Computed values

ScSbSi2Se6 (R3) was studied in r²SCAN+rVV10, where its net magnetic moment equals 0.00 μB per atom.
CsNi8Si8 (P4/m) was studied in r²SCAN, where its density equals 5.12 g/cm³, its cohesive energy equals 4.66 eV/atom and its states at Fermi level equals 0.22 per eV per atom.
KPdSe (P21/c) was studied in r²SCAN, where its density equals 4.53 g/cm³, its energy above competing phases equals 92 meV/atom and its cohesive energy equals 3.28 eV/atom.
Within r²SCAN+rVV10, AlGe2VO8 (Cmmm) is found to have a shear modulus of 139 GPa and a Young's modulus of 351 GPa.
Mn3AlC (Pm-3m) was studied in r²SCAN, where its volume equals 12.4 Å³ per atom.
InAlAs2 (P-4m2) was studied in HSE, where its calculated least direct gap equals 0.83 eV and its calculated band gap with spin-orbit coupling equals 0.72 eV.
In the lab, ZnS (phase not stated) shows a band gap of 3.68 eV (300 K, direct). ZnS (Pa-3) was studied in HSE, where its calculated band gap equals 2.35 eV.
When KTaO3 (Pm-3m) is measured, the density is 7.015 g/cm³ (cubic, single crystal). Within r²SCAN, KTaO3 (Pm-3m) is found to have a density of 7.01 g/cm³, an energy above competing phases of -87 meV/atom and a cohesive energy of 6.37 eV/atom.
When SrO2 (I4/mmm) is measured, the highest zone-centre phonon is 865 cm⁻¹ (powder, Raman). Within r²SCAN, harmonic, SrO2 (I4/mmm) is found to have a lowest optical phonon at Γ (negative if imaginary) by r2SCAN of 113 cm⁻¹, a highest phonon at Γ without the LO shift by r2SCAN of 928 cm⁻¹, a lowest phonon among the waves that double the cell (negative if imaginary) by r2SCAN of 13 cm⁻¹, a most imaginary phonon (negative, or 0 if there is none) by r2SCAN of 0 cm⁻¹, a top of the phonon spectrum by r2SCAN of 929 cm⁻¹ and a mean phonon frequency by r2SCAN of 261 cm⁻¹.
BaMgIr (P4/nmm) was studied in r²SCAN+rVV10, where its net magnetic moment equals 0.00 μB per atom.
ScGe2 (Cmcm) was studied in r²SCAN, where its volume equals 18.4 Å³ per atom.
Within r²SCAN, the (10-15) surface of Ta7B2C6 (P-3m1) is found to have a surface energy of 1.70 J/m².